First-principles data

Q: What does r2SCAN meta-GGA give for LaYOs4 (F-43m)?
A: The volume is 18.6 Å^3/atom.

Q: What does PET-OMat-S (machine-learned potential) give for Cr2Ir (Fd-3m)?
A: The volume is 12.4 Å^3/atom.

Q: What does r²SCAN+SOC give for Cd2HgMgS4 (Pmm2)?
A: The volume is 24.7 Å^3/atom.

Q: What does r²SCAN+D3(BJ) give for zinc(II) oxide (ZnO) (ε_[1-100] = +0.5%, uniaxial)?
A: The volume is 11.7 Å^3/atom.
Measurements on unstrained ZnO (P63mc) find a volume of 11.90 Å³/atom (293 K, diffraction).

Q: What does PBEsol+D3(BJ) give for Sb2Ga2PAs3 (Pmm2)?
A: The volume is 25.5 Å^3/atom.

Task: estimate the r2SCAN meta-GGA result for Nb3Ru (Immm).
Answer: volume 16.8 Å^3/atom

Q: What does rev-vdW-DF2 give for ZrNbGe2Sb2 (P4mm) (biaxially strained by -3% in the (001) plane)?
A: The volume is 19.9 Å^3/atom.

Task: estimate the r²SCAN-L result for AuSn2 (R-3m).
Answer: volume 25.9 Å^3/atom
Experiment gives AuSn2 (Pbca) a volume of 23.72 Å³/atom (diffraction).

Q: What does DFT (PBEsol) give for KAlSi (P6_3/mmc)?
A: The volume is 27.8 Å^3/atom.

Task: estimate the PET-OMat-S+D3(BJ) (machine-learned potential) result for CsRbLa2O4 (P-6m2).
Answer: volume 20.2 Å^3/atom

Q: What does r²SCAN+SOC give for Ga2InSb2 (P-3m1)?
A: The volume is 27.5 Å^3/atom.

Q: What does DFT (PBEsol) give for BeMgZn2S4 (P-42m) (biaxially strained by -1% in the (100) plane)?
A: The volume is 18.4 Å^3/atom.

Task: estimate the r2SCAN meta-GGA result for Au2ZnSiS4 (Pmn2_1) (biaxially strained by -2.4% in the (001) plane).
Answer: volume 20.5 Å^3/atom

Task: estimate the GFN1-xTB (tight binding) result for gallium(III) phosphide (GaP).
Answer: volume 22.5 Å^3/atom
In the lab, it shows a volume of 20.24 Å³/atom (diffraction).

Q: What does DFT-LDA give for 2H-SnS2 (P-3m1) (+1.6% biaxial strain in the (10-10) plane)?
A: The volume is 22.3 Å^3/atom.

Task: estimate the DFT (PBEsol) result for ReAlSn (P4/nmm).
Answer: volume 16.5 Å^3/atom